When TiWS2Se2 (P-3m1) (-0.5% biaxial strain in the (0001) plane) is calculated with r2SCAN+D3(BJ), the out-of-plane strain normal to (0001) is 0.165 %. We ran HSE06 on NaIn3 (Pm-3m) and found that its mean density of states in a window of roughly ±0.4 eV centred on E_F is 0.375 states/eV per atom. When C3H6N10O3 (P1) (at 4 GPa) is calculated with rVV10, the V/N is 8.2 Å³ per atom. Experiment gives C3H6N10O3 (P1) at ambient pressure a volume of 9.53 Å³/atom (296 K, diffraction). When WMo2S2Te4 (P3m1) is calculated with rev-vdW-DF2, the V/N is 23.3 Å³ per atom. When CeIrAl4Ga2 (P4/mmm) (at 3 GPa) is calculated with PBEsol, the mean density of states in a window of roughly ±0.2 eV centred on E_F is 0.843 states/eV per atom. We ran PBEsol on AlGaV2O8 (P-1) (remark: doubtful) and found that its m_h* (harmonic average over directions) is 1.589 m_e. When Zr2TiWN4 (C2/m) (-1.5% biaxial strain in the (100) plane) is calculated with rMS-RPBEl, the computed electronic band gap is 0.00 eV. We ran SevenNet-l3i5 (machine-learned potential) on MnIrP (P-62m) and found that its ΔH_f is -0.40 eV atom⁻¹. When MnGe4Te5 (I4) is calculated with HISS (remark: not the ground state), the V/N is 26.8 Å³ per atom. We ran r2SCAN+D3(BJ)-ATM on AgZnGaSe3 (Cm) (+0.5% uniaxial strain along [010]) and found that its computed minimum direct energy gap is 0.621 eV. We ran PET-OMAD-S (machine-learned potential) on Ba2Ag4InSi3 (P-4m2) and found that its ΔH_f is -0.23 eV atom⁻¹. When PbTiGeO5 (C2/c) is calculated with MACE-MPA-0 (machine-learned potential), the lowest optical-branch frequency at the BZ center (negative for an imaginary mode) is -130.0 1/cm.